DFT results

GaAl3As3Sb in Amm2 was studied in MACE-MPA-0 (machine-learned potential), where its Debye temperature from elastic constants equals 304.0 K.
Ti3S3Se2Te in R3 (+3.6% uniaxial strain along [0001], other dimensions held) was studied in r2SCAN+D3(BJ), where its density of states N(E) averaged over approximately E_F ± 0.2 eV equals 0.277 states/eV per atom, its E_strain equals 2.920 meV atom⁻¹ and its applied uniaxial stress (σ > 0 for tension) equals 1.085 GPa.
LiZnNO₄ in I-4, tetragonal was studied in AM05, where its volume equals 10.6 A^3/atom.
Rb₄HCl₃ in Cmmm, orthorhombic was studied in r2SCAN meta-GGA, where its wavenumber of the lowest-lying optical phonon at the Brillouin zone centre (negative if imaginary) equals 40.55 cm⁻¹, its ε_∞ (isotropic average) equals 2.320 and its mean long-wavelength refractive index equals 1.523.
GaBP₂ in R3m, rhombohedral ((0001) biaxial strain, ε = +1%) was studied in HSE06 hybrid DFT, where its theoretical bandgap energy equals 1.31 eV.
Experiment gives MgTiO3 (R-3) a static permittivity of 16.5 (ceramic, at microwave frequency, slow cooled). geikielite (MgTiO3) in R-3 was studied in r2SCAN meta-GGA, where its static dielectric constant equals 17.9.
LiRuAs₂O₆ in R3, rhombohedral was studied in DFT (PBEsol) (remark: not the ground state), where its magnetic moment equals 0.30 Bohr magnetons per atom.
Within HSE06 hybrid DFT, Mg₃Cd₂Se₅ in R-3m, rhombohedral is found to have a theoretical bandgap energy of 1.61 eV.
Ga₄GeAs₂Se in I-42m, tetragonal (keeping the Ga₄GeSb₂Se lattice) was studied in r2SCAN meta-GGA (remark: doubtful: the gap is so narrow that the bands may be crossed or inverted), where its theoretical bandgap energy equals 0.03 eV.
Experiment gives unstrained BeO (P63mc) a thermal conductivity of 250 W/(m K) (substrate) and a thermal conductivity of 370 W/(m K) (300 K). Experiment gives unstrained BeO (bromellite, P63mc) a thermal conductivity of 370 W/(m K) (in the basal plane). beryllium monoxide in I4/m, tetragonal ((001) biaxial strain, ε = +4.5%) was studied in r2SCAN meta-GGA, where its wavenumber of the lowest-lying optical phonon at the Brillouin zone centre (negative if imaginary) equals 262.2 cm⁻¹, its orientation-averaged phonon thermal conductivity at 300 K equals 44.05 W m⁻¹ K⁻¹, its lattice thermal conductivity perpendicular to the c axis at 300 K equals 33.73 W m⁻¹ K⁻¹, its lattice thermal conductivity κ_L along c at 300 K equals 64.71 W m⁻¹ K⁻¹ and its average lattice thermal conductivity of the isotopically pure crystal at 300 K equals 44.12 W m⁻¹ K⁻¹.
Mg2Cd3S3Te2 in R3m (-1.6% uniaxial strain along [11-20]) was studied in PET-OMat-S+D3(BJ) (machine-learned potential), where its volume equals 27.6 A^3/atom.
Within r2SCAN meta-GGA, KGaSe₂ in C2/c, monoclinic (+2.4% (001) biaxial strain, out-of-plane dimension fixed) is found to have a mean nearest-neighbor separation of 2.655 angstrom, a minimum first-shell distance around K of 3.335 angstrom and a d_max from K to its first coordination shell of 3.624 angstrom.